Task: estimate the HSE06@PBE result for SrAl2HfO6 (R32) (under 1.5 GPa pressure).
Answer: theoretical Eg 5.66 eV

Task: estimate the DFT (r2SCAN) result for MoSSe (P-3m1) (uniaxially strained by +3% along [0001]).
Answer: theoretical Eg 0.84 eV
Measurements on MoSSe (Janus 1H monolayer, P3m1) find an optical gap of 1.75 eV (monolayer, 77 K, photoluminescence).

Task: estimate the HSE06@PBE result for hafnium diselenide (P4_2/nmc).
Answer: theoretical Eg 0.98 eV
As measured, HfSe2 (phase not stated) has a band gap of 1.13 eV (single crystal, 298 K, indirect, E perpendicular to c, optical transmission).

Task: estimate the DFT (PBE) result for SnGe2Se3 (P-3m1) (biaxially strained by +1% in the (0001) plane, cell otherwise fixed).
Answer: theoretical Eg 0.00 eV

Q: What does PBE0@PBE give for Ga2Al5As7 (C2) ((100) biaxial strain, ε = -3%)?
A: The theoretical Eg is 2.37 eV.

Q: What does DFT (PBEsol) give for RuNbO4 (Cmmm) (at 5 GPa)?
A: The theoretical Eg is 0.00 eV.

Task: estimate the DFT (r2SCAN) result for Rb2Al2SO3 (R-3m).
Answer: theoretical Eg 3.66 eV

Task: estimate the DFT (PBEsol) result for Cd2SSe (P3m1).
Answer: theoretical Eg 0.66 eV